ScZr$_2$As (P4$_2$/n) / r²SCAN / maximum atomic magnetic moment μ$_{max}$ 0.23 μB / magnetization 0.00 T / magnitude of the spin polarization at the Fermi level 0.00 % / magnetic energy difference ΔE = E$_{other}$ − E$_{FM}$ (lowest-energy other order) -6 meV per magnetic atom
LiBaSrIrO$_6$ (P4/nmm) / r²SCAN / theoretical electronic band gap 0.00 eV
two-layer pseudowollastonite (CaSiO$_3$), (10-1) facet / r²SCAN / E$_{ads}$(H$_2$O) -1.21 eV
Rh$_7$CuGe$_8$ (Pm), (021) facet, slab: large / RPBE / energy of hydrogen adsorption with the revised Perdew–Burke–Ernzerhof (RPBE) functional -0.18 eV / RPBE E$_{ad}$(CO) -1.02 eV / difference in adsorption energy (H minus CO) calculated with the RPBE functional 0.84 eV
HfV$_3$MoOs (R3m) / r²SCAN / net magnetization 0.00 μ_B/atom
LiSr2Mg2AlN4 (P1) / r²SCAN / B$_0$ 100 GPa
Na$_2$LuBiTe$_4$ (Imma) / r2SCAN+rVV10 / formation energy from the elements -1.06 eV atom⁻¹
La2Zr2O7 (Fd-3m) / r2SCAN+rVV10 / atomic volume 14.3 Å3/atom [measured: volume 14.35 Å³/atom (diffraction)]
Ta$_{17}$Se$_4$S$_3$ (Pm) / r²SCAN / volumetric mass density 13.28 g/cc / cohesive energy 6.87 eV atom⁻¹ / total density of states (TDOS) at E$_F$ 0.494 per eV per atom
LiSbS$_2$ (R-3), (01-12) facet / r2SCAN+D4 / specific surface energy 0.32 J/m²
Cs$_2$PtTe$_2$S (P1) / r2SCAN+rVV10 / B$_0$ 20 GPa
MgGaAlO$_4$ (Imma) / HSE / theoretical electronic band gap 5.29 eV
Tl$_2$GeO$_3$ (P2$_1$2$_1$2$_1$) / r²SCAN / B$_0$ 13 GPa
Hf$_3$Co$_2$CuInSb$_2$ (Imm2), (001) facet, non-spin-polarized / r²SCAN (remark: may be polar) / specific surface energy 2.02 J/m²
BaFe$_2$Se$_3$ (Pm) / r2SCAN+rVV10 / volumetric mass density 5.45 g/cc / decomposition energy ΔE$_d$ (compound minus competing phases) -28 meV atom⁻¹ / cohesive energy 4.45 eV atom⁻¹
AcAsS (P4mm) / HSE / theoretical electronic band gap 0.56 eV